Calculations on Ga2S3 (space group C2/c) with r²SCAN+rVV10 (remark: without LO-TO splitting) yield a maximum zone-center phonon frequency (no LO-TO splitting) of 419 cm⁻¹. When Ga2S3 (Cc) is measured, the highest zone-centre phonon is 407 cm⁻¹ (powder, Raman scattering).
Calculations on orthorhombic HCN with r2SCAN (remark: without LO-TO splitting) yield a maximum zone-center phonon frequency (no LO-TO splitting) of 3202 cm⁻¹. Experiment gives HCN (Imm2) a highest zone-centre phonon of 3136 cm⁻¹ (film, 120 K, infrared transmission).
With r²SCAN+rVV10, we obtain for monoclinic Cs2KBiBr6 (space group P21/c, no. 14) (remark: without LO-TO splitting) a maximum zone-center phonon frequency (no LO-TO splitting) of 163 cm⁻¹.
Calculations on rhombohedral GaSi2As (space group R3m, no. 160) with r2SCAN (remark: without LO-TO splitting) yield a maximum zone-center phonon frequency (no LO-TO splitting) of 491 cm⁻¹.